- AgAl2Ti(110) surface (space group No. 99), 8.4 Å thick film: MS-B86bl mean density of states in a window of roughly ±0.2 eV centred on EF 0.604 states/eV per atom
- LiIrF6 (space group R-3): r²SCAN mean density of states in a window of roughly ±0.2 eV centred on EF 0.642 states/eV per atom, spin polarization near the Fermi level -100 %, largest single-site spin moment (m_max) 1.039 μB
- Tl2ReCl2Br4 (space group C2/m), (001) surface, 11.8 Å film: PET-OMat-S (machine-learned potential) (remark: not the ground state) surface energy σ 0.0 J/m^2
- Pd2AuSn4 (space group R-3m), (10-11) surface, 11.2 Å film: MS-PBEl (remark: doubtful) E_vac − EF 4.2 eV
- CoFeGaRh(110) surface (space group No. 216), 8.2 Å thick film: PBEsol+DMFT largest local d moment surviving at long times in the paramagnet 2.814 μB, largest equal-time local magnetic moment of any d shell 2.960 μB
- Ni3W(10-10) surface (space group No. 194), 8.7 Å thick film: MS-B86bl (remark: doubtful: it includes the strain energy of another functional's geometry) surface energy σ 2.2 J/m^2
- CrTa4W (space group No. 123): GGA-PBEsol compression modulus 229 GPa
- Cl2Cs2I2Sn(100) surface (space group No. 139), 11.1 Å thick film: HSE06 calculated min. direct gap 2.934 eV; vs measured: bulk Cl2Cs2I2Sn (I4/mmm): optical gap = 2.62 eV (powder, diffuse reflectance)
- AlNbNi2 (space group No. 123): MACE-MPA-0 (machine-learned potential) volume per atom 13 A^3/atom
- CNTa2(110) surface (space group No. 36), 8.2 Å thick film: r²SCAN E_vac − EF 2.9 eV
- cesium hexachlorostannate (Cs2SnCl6) (space group No. 164), (10-10) facet, 6.2 Å thick film: GGA-PBEsol surface energy σ 0.1 J/m^2
- D022 tantalum trialuminide, Al-site As (site 2 of 2), 1 of 27 replaced: vdW-DF2 (remark: doubtful: it includes the strain energy of another functional's geometry) ΔE_sub 1.9 eV
- Ba6SSe5 (space group No. 12), Se-site P (site 2 of 3), 1 of 15 replaced: GGA-PBEsol calculated max. energy gap near EF 1.277 eV, calculated highest occupied to lowest unoccupied eigenvalue gap 0.000 eV
- Se10SnZr4, 2D slab: r²SCAN E_vac − E_CBM 5.4 eV
- HfTiGe2O8 (space group Imm2): GGA-PBEsol shear modulus (VRH average) 104.2 GPa, polycrystalline Young's modulus (Hill) 271.2 GPa, VRH Poisson's ratio 0.302, polycrystalline longitudinal elastic wave velocity vl 7.470 km/s, vt (polycrystal) 3.982 km/s, ΘD (elastic) 604.4 K
- CoO6Sr2Tc(100) surface (space group No. 87), 10.9 Å thick film: GGA-PBEsol (remark: not the ground state) calculated VBM–CBM gap 0.0 eV
- Pb2RuBiO6 (space group P21/c), (001) surface, 8.3 Å film: GGA-PBEsol (remark: not the ground state) mean density of states in a window of roughly ±0.2 eV centred on EF 0.259 states/eV per atom, spin polarization near the Fermi level 28.18 %, largest single-site spin moment (m_max) 1.289 μB
- Ga4MgRh2 (space group No. 136), neutral Ga monovacancy, 28 atoms per supercell: GGA-PBEsol mean density of states in a window of roughly ±0.4 eV centred on EF 0.391 states/eV per atom
- Co3Ge3PdSi(010) surface (space group No. 8), 5.4 Å thick film: GGA-PBEsol E_vac − EF 4.8 eV
- As2Li4Sr (space group No. 166), As-site S, 1 of 14 replaced: optB88-vdW (remark: doubtful: it includes the strain energy of another functional's geometry) ΔE_sub -0.9 eV
- AgCN4H4 (space group No. 2), neutral H monovacancy (site 4 of 4), 40 atoms per supercell: DD-RSH-CAM calculated max. energy gap near EF 4.475 eV, calculated highest occupied to lowest unoccupied eigenvalue gap 4.475 eV, total magnetic moment per cell 1 μB
- Ba2IrO4(100) surface (space group No. 139), 10.0 Å thick film: HSE03 calculated VBM–CBM gap 0.0 eV; vs measured: Ba2IrO4 (I4/mmm): band gap = 0.11 eV (film, 295 K, optical absorption edge)
- Hf5NbFe4 (space group P4/mmm): TM (remark: doubtful: it includes the strain energy of another functional's geometry) heat of formation -0.2 eV per atom
- PtPu (space group No. 63), neutral Pu monovacancy, 24-atom supercell, Pt-rich conditions: LDA (remark: doubtful: it includes the strain energy of another functional's geometry) defect formation energy 1.4 eV